DFT results

formula & symmetry & case & theory & remark & result & expt. \\
\hline
V₃N & #4 & - & r2SCAN & - & volume 11.2 Å³/atom & - \\
Zn₂InOF₅ & #4 & - & r2SCAN+rVV10 & - & shear modulus 31 GPa; Young's modulus 83 GPa & - \\
Cu₆ZnAl & #225 & spin-orbit: if heavy & r2SCAN & - & resistivity at 300 K of a square wire 8 nm wide in r2SCAN, with any correction for spin-orbit coupling 13.5 μΩ cm & - \\
Y₂Au₆Cd & #69 & (0 0 1) face & r2SCAN & - & surface energy 0.81 J/m2 & - \\
TlAlSb₂ & #122 & temperature: 300 & Boltzmann equation in PET-MAD, on a structure that the potential relaxed and DFT didn't & - & mean lattice thermal conductivity at 300 K by the Boltzmann equation in a learned potential 4.32 W/(m K); lattice thermal conductivity in its best direction at 300 K by the Boltzmann equation in a learned potential 4.54 W/(m K); lattice thermal conductivity in its worst direction at 300 K by the Boltzmann equation in a learned potential 3.88 W/(m K); ratio of the best direction's lattice thermal conductivity to the worst's at 300 K by the Boltzmann equation in a learned potential 1.17; mean lattice thermal conductivity with one isotope of each element at 300 K by the Boltzmann equation in a learned potential 4.34 W/(m K); mean width of the phonons, as a share of their frequency, at 300 K by the Boltzmann equation in a learned potential 0.80 % & - \\
Ba₂WO₅ & #62 & - & HSE06 & - & net magnetic moment 0.00 μB/atom & - \\
Sb₂TeS₂ & #160 & temperature: 900, bands: hse06, carriers: holes, doping: 19 & phonons at Γ and the response to a field (r2SCAN+rVV10) & - & static permittivity, as AMSET was given it 217.4; polar phonon's effective energy 25 meV & - \\
Sr3Cu26O16 & R32 & - & r2SCAN+U & - & calculated least direct gap 1.33 eV; calculated band gap with spin-orbit coupling 1.29 eV & - \\
La3Mg2N4 & R-3m & - & Meep, on r2SCAN & - & wire-grid extinction ratio at 193 nm 34.3 dB; wire-grid transmittance at 193 nm 27 % & - \\
SrFe₂O₄ & #4 & (1 1 0) face & r2SCAN & may be polar & surface energy 1.08 J/m2 & - \\
CaNi₂Cu₂Si & #65 & - & r2SCAN & - & volume 14.1 Å³/atom & - \\
CoCu6Ga3 & P4/mmm & - & r2SCAN & - & net magnetic moment 0.08 μB/atom & - \\
Nb₈AuIn & #65 & - & r2SCAN & - & net magnetic moment 0.00 μB/atom & - \\
Cu4Zn3Sn & Im-3m & - & r2SCAN & - & density 8.66 g/cm³; energy above competing phases 113 meV/atom; cohesive energy 2.88 eV/atom; states at Fermi level 0.19 per eV per atom & - \\
Sr₂Ac₃N₃H₄ & #139 & - & HSE06 & - & calculated band gap 0.95 eV & - \\
Nb₂GaN & #194 & - & r2SCAN & - & net magnetic moment 0.00 μB/atom & - \\
PtVF₈ & #53 & - & r2SCAN+U+rVV10 & - & volume 11.9 Å³/atom & - \\
Nb2MoSe & P4/nmm & - & PBEsol & - & bulk modulus 86 GPa & - \\
NbTeS₄ & #14 & - & r2SCAN, from the optical spectrum & - & plasma energy of the free electrons 4.33 eV & - \\
WRe₂N & #164 & - & r2SCAN & - & net magnetic moment 0.00 μB/atom & - \\
CrZr₆I₁₂ & #148 & temperature: 900, bands: hse06, carriers: holes, doping: 19 & strained cells' stresses (r2SCAN) & - & longitudinal modulus, as AMSET was given it 28 GPa & - \\
InAl4N5 & P21 & temperature: 300, grain: 20 & Boltzmann equation in the hybrid HSE06 & - & mean lattice thermal conductivity at 300 K by the Boltzmann equation in HSE06 70.41 W/(m K); lattice thermal conductivity in its worst direction at 300 K by the Boltzmann equation in HSE06 64.23 W/(m K); ratio of the best direction's lattice thermal conductivity to the worst's at 300 K by the Boltzmann equation in HSE06 1.25; mean width of the phonons, as a share of their frequency, at 300 K by the Boltzmann equation in HSE06 0.30 %; share of the lattice thermal conductivity that is tunnelling between modes at 300 K by the Boltzmann equation in HSE06 0.00 %; mean lattice thermal conductivity in HSE06 at 300 K in grains of 20 nm 8.6 W/(m K) & - \\
KCu₃S₂ & #164 & - & r2SCAN+rVV10 & - & volume 22.3 Å³/atom & KCu3S2 (C2/m): volume 18.23 Å³/atom (diffraction) \\
Be₃GePN₅ & #4 & - & r2SCAN & - & formation energy -1.00 eV/atom & - \\
Co₂OsSi₄ & #88 & - & r2SCAN & - & density 7.75 g/cm³; energy above competing phases 144 meV/atom; cohesive energy 5.51 eV/atom; states at Fermi level 0.01 per eV per atom & - \\
Bi2TeSe2 & P-3m1 & - & r2SCAN & - & volume 32.7 Å³/atom & Bi2TeSe2 (R-3m): volume 29.43 Å³/atom (diffraction) \\
CaCu2O3 & Cmmm & - & r2SCAN+U & - & shear modulus 52 GPa; Young's modulus 137 GPa & - \\
potassium fluoride (KF) & #194 & (101̄1) face & r2SCAN & - & surface energy 0.39 J/m2 & - \\
Mg₃CdTe₈ & #148 & - & HSEsol & - & static dielectric constant 13.9 & - \\
Mg2Pt3O8 & C2/m & - & r2SCAN & - & net magnetic moment 0.00 μB/atom & - \\
Be2B2O5 & Imm2 & temperature: 300 & r2SCAN & - & lattice thermal conductivity along c at 300 K by the Boltzmann equation in r2SCAN 52.48 W/(m K) & - \\
HfTa2C3 & Immm & - & Meep, on r2SCAN & - & contrast of the mask's dense lines 96.2 %; mask's difference in best focus between two pitches 5.9 nm & - \\